Computed values

Cd4Te3Se (space group Amm2) | hybrid DFT (HSE06) | calculated band gap 1.37 eV
GaSbO₃ (space group R3m) | DFT (PBEsol) (remark: doubtful: two programs disagree under PBEsol) | calculated band gap 2.75 eV
FrInO₂ (space group I4̄2d) | DFT (r2SCAN) | calculated band gap 2.24 eV
Mg₃HgTe₄ (space group P4̄3m), uniaxial strain ∥ [001]: +3% | DD-RSH-CAM | calculated band gap 2.25 eV
YPd₅Sb (space group P4/mmm) | sX-LDA | calculated band gap 0.00 eV
Sn₂Ge₂SSe₃ (space group R3m), uniaxial strain ∥ [112̄0]: +0.75% | SCAN+rVV10 | calculated band gap 0.23 eV
Ba₂ZnCd (space group Fm3̄m) | hybrid DFT (HSE06) | calculated band gap 0.00 eV
TlHF₂ (space group R3̄m), uniaxial strain ∥ [0001]: +1% | hybrid DFT (HSE06) | calculated band gap 4.88 eV
GaAlB2N4 (space group Amm2), +1.6% biaxial strain in the (001) plane, other dimensions held | hybrid DFT (HSE06) | calculated band gap 4.39 eV
NbAs (space group I4₁md), +1% (110) biaxial strain | r2SCAN+rVV10 | calculated band gap 0.00 eV; vs experimental value: unstrained NbAs (I41md): band gap 0 eV (metallic, no gap)
Pt₂Pd₃ (space group I4/mmm), (110) biaxial strain, ε∥ = +1.5%, ε⊥ = 0 | hybrid DFT (HSE06) | calculated band gap 0.00 eV
InGa2AlAs4 (space group I-4) | optB88-vdW | calculated band gap 0.47 eV
TiPdGe (space group F4̄3m), (110) biaxial strain, ε∥ = +1.5%, ε⊥ = 0 | DFT (PBEsol) | calculated band gap 0.61 eV
Ba2MgCdAu4Zn4 (space group C2/m) | vdW-DF2 | calculated band gap 0.00 eV
SrSnP₂O₈ (space group C2/m) | BLYP+U | calculated band gap 3.96 eV; vs experimental value: SrSnP2O8 (phase not stated): optical gap 3.76 eV (UV absorption edge, UV-Vis absorption)
MgHg₂Zn₃S₆ (space group P3m1), at 1.5 gigapascals | DD-RSH-CAM | calculated band gap 2.40 eV
HfAg₅ (space group P4/mmm), (001) biaxial strain, ε∥ = +2%, ε⊥ = 0 | hybrid DFT (HSE06) | calculated band gap 0.00 eV
Ag₄Co (space group I4/m) | hybrid DFT (HSE06) | calculated band gap 0.00 eV
Cd2HgS2Te (space group P3m1) | WC | calculated band gap 0.00 eV
B8 BeTe | OFR2 | calculated band gap 0.00 eV; vs experimental value: BeTe (zinc blende, F-43m): band gap 2.8 eV (300 K, indirect, optical reflection)
Ta₄Nb₃ (space group P6/mmm), -1.2% (0001) biaxial strain | hybrid DFT (HSE06) | calculated band gap 0.00 eV
Cs3VO2S2 (space group Imm2) | DFT (PBEsol) | calculated band gap 2.26 eV
La₃YSb₄ (space group Cmmm) | hybrid DFT (HSE06) | calculated band gap 0.00 eV
B1 ZnO | hybrid DFT (HSE06) | calculated band gap 2.74 eV; vs experimental value: ZnO (hexagonal, P63mc): band gap 3.35 eV
Mg4Te3Se (space group Pm-3m) | DFT (r2SCAN) | calculated band gap 0.93 eV
gurimite (Ba₃V₂O₈) | hybrid DFT (HSE06) | calculated band gap 5.39 eV; vs experimental value: band gap 3.8 eV (powder, diffuse reflectance)
MnZn₃Te₄ (space group P4̄2m) | r2SCAN+rVV10 | calculated band gap 1.72 eV
pyrite-type SiP₂ | DFT-LDA | calculated band gap 0.00 eV; vs experimental value: SiP2 (Pnma): optical gap 2.06 eV (5.5 K, A-exciton photoluminescence)
Al2SbAs (space group P4/mmm), +2.4% uniaxial strain along [110] | hybrid DFT (HSE06) | calculated band gap 0.00 eV
TaWMo₄ (space group Cmmm), -3% (010) biaxial strain | AM05 | calculated band gap 0.00 eV
RbScC2O6 (space group R-3) | hybrid DFT (HSE06) | calculated band gap 5.55 eV
chalcopyrite MgSiP₂ (space group I4̄2d), uniaxial strain ∥ [001]: -1.5% | DFT (r2SCAN) | calculated band gap 1.53 eV; vs experimental value: unstrained MgSiP2 (I-42d): band gap 2.2 eV